DFT results

Sc7AlN8 [P2/m], As substituting for N (site 3 of 4), 1 in 16 by HSE06 -> calculated widest gap near the Fermi level 0.554 eV, calculated gap between filled and empty levels 0.554 eV
rhombohedral KLa2TaO6 [R3] by HSE06 -> calculated widest gap near the Fermi level 5.220 eV, calculated gap between filled and empty levels 5.220 eV
orthorhombic Cs2Ni3S4 [Fmmm], neutral S_i center, 36-atom simulation cell by r2SCAN -> calculated widest gap near the Fermi level 1.065 eV, calculated gap between filled and empty levels 1.065 eV
trigonal Se [P3121], Mg substituting for Se, 3.7% Mg by HSE06 -> calculated widest gap near the Fermi level 1.269 eV, calculated gap between filled and empty levels 1.269 eV; vs expt.: undoped Se (hexagonal (grey, metallic), P3121): band gap = 1.79 eV (300 K)
hexagonal perovskite Ba5Ta4O15, Ge_O center (site 3 of 3), on 1 of 15 sublattice sites by PBEsol0 (remark: doubtful) -> calculated widest gap near the Fermi level 1.240 eV, net spin moment of the cell 0.222 μB, largest spin moment on one atom 0.071 μB; vs expt.: undoped Ba5Ta4O15 (hexagonal layered perovskite, P-3m1): optical gap = 3.97 eV (powder, 298 K, UV-vis diffuse reflectance)
MoO3-II [P21/m], Pd substituting for Mo, 1 in 8 by HSE06 -> calculated widest gap near the Fermi level 2.383 eV, calculated gap between filled and empty levels 2.383 eV, net spin moment of the cell 2 μB, largest spin moment on one atom 0.857 μB; vs expt.: undoped MoO3 (Pnma): band gap = 2.8 eV (powder, diffuse reflectance)
hexagonal germanium carbide (GeC) [P6_3/mmc], neutral H_i center, 36-atom simulation cell by SCAN -> calculated widest gap near the Fermi level 0.405 eV, calculated gap between filled and empty levels 0.000 eV
orthorhombic ordered Ge0.125Si0.875 [Pmma] by SCAN -> calculated widest gap near the Fermi level 0.724 eV, calculated gap between filled and empty levels 0.724 eV
monoclinic magnesium tetraphosphide (MgP4) [P2_1/c], Sb_P center (4-fold site), on 1 of 32 sublattice sites by DD-r2SCANH -> calculated widest gap near the Fermi level 1.145 eV, calculated gap between filled and empty levels 1.145 eV
orthorhombic AgHgSI [P2_12_12_1], Br_I center, on 1 of 8 sublattice sites by HISS+SOC -> calculated widest gap near the Fermi level 2.939 eV, calculated gap between filled and empty levels 2.939 eV
monoclinic MgCdZnO3 [C2/m], Ag_Mg center, on 1 of 6 sublattice sites by r2SCANh (remark: doubtful) -> calculated widest gap near the Fermi level 1.124 eV
NaGaO2 [I-42d], Mg substituting for Na, 1 in 8 by PBEsol -> calculated widest gap near the Fermi level 2.508 eV, calculated gap between filled and empty levels 0.000 eV
tetragonal CsLiMnTe2 [I-4m2] by r2SCAN (remark: not the ground state) -> calculated widest gap near the Fermi level 1.418 eV, calculated gap between filled and empty levels 1.418 eV
trigonal ordered Sc0.25In0.5Al0.25N [P3m1], neutral V_Al center, 32-atom simulation cell by r2SCANh (remark: doubtful) -> calculated widest gap near the Fermi level 0.799 eV
orthorhombic ordered HfSn0.5Ge0.5O4 [Cmm2], Ti_Sn center, on 1 of 4 sublattice sites by DD-r2SCANH -> calculated widest gap near the Fermi level 5.043 eV, calculated gap between filled and empty levels 5.043 eV
orthorhombic ordered Hg0.5Zn0.5Te [C222] by PBE0-1/3 -> calculated widest gap near the Fermi level 1.986 eV, calculated gap between filled and empty levels 1.986 eV
monoclinic strontium dialuminate (SrAl4O7) [C2/c], P_O center (site 4 of 4), on 1 of 14 sublattice sites by HISS -> calculated widest gap near the Fermi level 2.544 eV, calculated gap between filled and empty levels 2.544 eV, net spin moment of the cell 1 μB, largest spin moment on one atom 0.420 μB; vs expt.: SrAl4O7 (C2/c): optical gap = 5.11 eV (powder, doped with 15% Dy3+, combustion synthesis, UV absorption)
monoclinic ordered Sb2S1.5Se0.5Te [Cm] by HSE06+D3(BJ) -> calculated widest gap near the Fermi level 0.502 eV, calculated gap between filled and empty levels 0.502 eV
orthorhombic Zn2NBr [Pna2_1] by DD-RSH-CAM -> calculated widest gap near the Fermi level 4.070 eV, calculated gap between filled and empty levels 4.070 eV; vs expt.: band gap = 3.28 eV
monoclinic KH3Cu2P2O8F2 [C2/m] by HSE06 (remark: doubtful) -> calculated widest gap near the Fermi level 3.891 eV
monoclinic ordered HfSnS2.5Se1.5 [Pm], neutral V_Se center (site 3 of 3), 24-atom simulation cell by r2SCAN0 (remark: doubtful: the moment doesn't fit the electron count, so bands are partly filled on this k-mesh) -> calculated widest gap near the Fermi level 0.547 eV, calculated gap between filled and empty levels 0.000 eV, net spin moment of the cell 1 μB, largest spin moment on one atom 0.178 μB
RaBiO2I [Cmcm], Te substituting for I, 1 in 8 by HSE06 -> calculated widest gap near the Fermi level 2.097 eV, calculated gap between filled and empty levels 1.247 eV, net spin moment of the cell 1 μB
scheelite-type lutetium orthovanadate, Y_Lu center, on 1 of 4 sublattice sites by HSE06 -> calculated widest gap near the Fermi level 4.380 eV, calculated gap between filled and empty levels 4.380 eV; vs expt.: undoped LuVO4 (I41/amd): band gap = 3.79 eV (normal-incidence reflectance maximum)
monoclinic Cs2RbInI4 [P2/m] by HSEsol -> calculated widest gap near the Fermi level 3.618 eV, calculated gap between filled and empty levels 3.618 eV
rhombohedral KNa2ScBr6 [R3], La_Sc center, on 1 of 4 sublattice sites by HISS -> calculated widest gap near the Fermi level 5.495 eV, calculated gap between filled and empty levels 5.495 eV
MgGeSn2O6 [R3], Ga substituting for Sn (site 2 of 2), 1 in 8 by LDA -> calculated widest gap near the Fermi level 1.227 eV, calculated gap between filled and empty levels 0.228 eV
chalcopyrite zinc germanium phosphide [I-42d], Cd_Zn center, on 1 of 10 sublattice sites by PBEsol -> calculated widest gap near the Fermi level 1.092 eV, calculated gap between filled and empty levels 1.092 eV; vs expt.: undoped ZnGeP2 (I-42d): band gap = 2.2 eV
monoclinic Rb3FeO3 [C2/m], Mg_Fe center, on 1 of 6 sublattice sites by PBEsol (remark: doubtful) -> calculated widest gap near the Fermi level 0.706 eV
trigonal zinc oxide (ZnO) [P3m1], Ga_Zn center (site 6 of 6), on 1 of 18 sublattice sites by HSE06 -> calculated widest gap near the Fermi level 1.713 eV, calculated gap between filled and empty levels 0.000 eV; vs expt.: undoped ZnO (P63mc): band gap = 3.2 eV (bulk)
monoclinic CaSn2Se3 [C2/m], Sc_Ca center, on 1 of 5 sublattice sites by HSE06 -> calculated widest gap near the Fermi level 0.835 eV, calculated gap between filled and empty levels 0.000 eV
monoclinic ordered Sn0.5Ge0.5Si2N4 [Pm], Ga_Si center (site 3 of 4), on 1 of 8 sublattice sites by PBEsol (remark: doubtful: the moment doesn't fit the electron count, so bands are partly filled on this k-mesh) -> calculated widest gap near the Fermi level 2.505 eV, calculated gap between filled and empty levels 0.000 eV
pyrite-type SnO2 [Pa-3], Mo substituting for Sn, 6.25% Mo by BEEF-vdW (remark: doubtful: the moment doesn't fit the electron count, so bands are partly filled on this k-mesh) -> calculated widest gap near the Fermi level 0.683 eV, calculated gap between filled and empty levels 0.000 eV; vs expt.: undoped SnO2 (phase not stated): band gap = 3.6 eV (macroscopic bulk)